{"formula": "La3LuO6", "sg": "Cm", "xc": "HSEsol", "calculated minimum direct band gap [eV]": 5.354}
{"formula": "Al2O5Sn", "sg": "Pnma", "xc": "PBEsol", "calculated minimum direct band gap [eV]": 2.581}
{"formula": "CdF4Pb", "sg": "P4/mmm", "xc": "GW (G₀W₀@LDA)", "calculated minimum direct band gap [eV]": 5.864}
{"formula": "Y3Sc4AlN8", "sg": "Pmmm", "xc": "PBEsol", "remark": "doubtful: the gap is so narrow that the bands may be crossed or inverted", "calculated minimum direct band gap [eV]": 0.015}
{"formula": "AlGa2N3", "sg": "P3m1", "xc": "GLLB-SC", "calculated minimum direct band gap [eV]": 3.865, "lab value": "AlGa2N3 (alloy, P63mc): band gap 4.09 eV (film, photoluminescence peak)"}
{"formula": "BiBrS", "case": "ultrathin sheet", "xc": "r2SCAN", "calculated minimum direct band gap [eV]": 2.197}
{"formula": "Al2PAs", "sg": "R3m", "case": "-0.75% uniaxial strain along [11-20]", "xc": "HSE06@PBE", "calculated minimum direct band gap [eV]": 2.880}
{"formula": "HfGe2SiO8", "sg": "P3", "case": "-1.2% biaxial strain in the (0001) plane", "xc": "HSE06@PBE", "calculated minimum direct band gap [eV]": 5.505}
{"formula": "Ge9Si", "sg": "Imm2", "case": "(100) in-plane biaxial strain of -1.5%", "xc": "HSEsol", "remark": "doubtful: the step to a band edge, which was taken from another method's bands, may not hold here", "calculated minimum direct band gap [eV]": 1.028}
{"formula": "GeSb2SeTe3", "case": "ultrathin sheet, +2% in-plane biaxial strain", "xc": "PBEsol", "calculated minimum direct band gap [eV]": 0.676}
{"formula": "Sb2SeTe2", "case": "sheet, +4.8% biaxial strain in its plane", "xc": "LDA", "calculated minimum direct band gap [eV]": 0.717}
{"formula": "AlIn3O6", "sg": "R3", "xc": "r2SCAN", "calculated minimum direct band gap [eV]": 2.517}